ordered Cd0.25Zn0.75Te (P3m1), +2.4% biaxial strain in the (0001) plane
functional: GGA-PBEsol
lowest q = 0 optical phonon frequency ν_opt (minus sign if imaginary): 25.07 cm⁻¹

Pt2Si (P63/mmc), at 20 GPa
functional: GGA-PBEsol
V/N: 13 A^3/atom
observed: Pt2Si (I4/mmm) at ambient pressure: volume = 15.49 Å³/atom (diffraction)